crystal & symmetry & system & method & remark & volume [Å³ per atom] & expt. \\
\hline
In$_3$MgCa$_4$ & R$\bar{3}$m, no. 166 & - & PET-OMat-S (machine-learned potential) & - & 29 & - \\
GaPdSc & P$\bar{6}$2m, no. 189 & - & PET-OMat-S (machine-learned potential) & - & 18 & - \\
inverse perovskite InTi$_3$N & - & -2.4% (111) biaxial strain & r2SCAN & - & 14 & - \\
CdTl$_2$MgF$_6$ & P4/mmm, no. 123 & 3 GPa & HSE06 & - & 15 & - \\
GaAu & P2$_1$/m, no. 11 & - & PBEsol & - & 17 & GaAu (Pnma): volume = 17.14 Å³/atom (diffraction) \\
MoTa$_3$N$_2$ & P3m1, no. 156 & +1.5% (0001) biaxial strain & rMS-RPBEl & - & 13 & - \\
BiZrMg & P4/nmm, no. 129 & - & r2SCAN & - & 24 & - \\
α-tetrathiafulvalene (C$_6$H$_4$S$_4$) & - & 1.5 GPa & r2SCAN+rVV10 & - & 12 & C6H4S4 (P21/c) at ambient pressure: volume = 13.85 Å³/atom (98 K, diffraction) \\
FeAl & Pm-3m & - & rev-vdW-DF2 & - & 12 & volume = 12.32 Å³/atom (diffraction) \\
Pt$_2$SnS$_2$Se$_4$ & P3m1, no. 156 & - & r2SCAN+rVV10 & - & 22 & - \\
NbIrSi & F-43m & - & LDA & - & 17 & NbIrSi (Pnma): volume = 14.76 Å³/atom (diffraction) \\
Zn$_2$CdMgO$_4$ & Cmmm, no. 65 & - & r2SCAN & - & 11 & - \\
PdAu5Ni4 & Cmmm & - & r2SCAN & - & 15 & - \\
AlB2-type NbB$_2$ & P6/mmm, no. 191 & - & rev-vdW-DF2 & - & 9 & - \\
Ag$_6$RbCsTe$_4$ & C2/m, no. 12 & +0.8% uniaxial strain parallel to [001] & HSE06 & - & 40 & - \\
fluorite TiO2 & Fm-3m & - & LDA+U & - & 9 & TiO2 (P42/mnm): volume = 10.39 Å³/atom (diffraction) \\
SnCa$_2$O$_4$ & Pbam, no. 55 & +3% (010) biaxial strain & PBEsol & - & 13 & unstrained SnCa2O4 (Pbam): volume = 13.02 Å³/atom (diffraction) \\
Cu$_4$Al$_3$ & I4/mmm, no. 139 & +1% uniaxial strain parallel to [001] & SevenNet-0 (machine-learned potential) & - & 13 & - \\
Co & P4132 & -1.2% biaxial strain in the (001) plane & PBEsol & - & 10 & unstrained Co (Fm-3m): volume = 11.17 Å³/atom (diffraction) \\
SnHgCuAgS$_4$ & I$\bar{4}$, no. 82 & - & PBEsol & - & 22 & - \\
C$_5$H$_{12}$Cl$_2$N$_4$OZn & P$\bar{1}$, no. 2 & 1.5 GPa & rVV10 & - & 9 & C5H12Cl2N4OZn (P-1) at ambient pressure: volume = 11.14 Å³/atom (100 K, diffraction) \\
Co$_2$RuTa & P4/mmm, no. 123 & -1.2% uniaxial strain parallel to [100] & BEEF-vdW & - & 13 & - \\
CoGeO3 & R32 & - & r2SCAN+rVV10 & - & 10 & CoGeO3 (C2/c): volume = 11.11 Å³/atom (diffraction) \\
SnLi$_4$SiS$_6$ & P1, no. 1 & - & PET-OMAD-S (machine-learned potential) & - & 20 & - \\
RuMo$_2$ & P$\bar{3}$m1, no. 164 & - & MACE-MPA-0 (machine-learned potential) & - & 15 & - \\
CdNaBr$_3$ & R$\bar{3}$, no. 148 & - & PBEsol & - & 29 & - \\
BaNiCl6 & R-3m & at 4 GPa & PET-OMAD-S (machine-learned potential) & - & 21 & - \\
Zr4Ir4Si3Ge & Pm & - & HSE06 & - & 16 & - \\
ZnHg$_3$S$_2$Se$_2$ & Cmm2, no. 35 & -2% uniaxial strain parallel to [100] & r2SCAN & - & 26 & - \\
GaTl$_3$Ni$_4$Mn$_4$Nb$_4$ & P$\bar{4}$3m, no. 215 & - & MACE-MPA-0 (machine-learned potential) & not the ground state & 15 & - \\
Li8Ag & I4/mmm & - & r2SCAN & - & 18 & - \\
Zn$_2$CuP$_2$O$_8$ & P$\bar{1}$, no. 2 & -2.4% (100) biaxial strain & MACE-MPA-0 (machine-learned potential) & - & 11 & - \\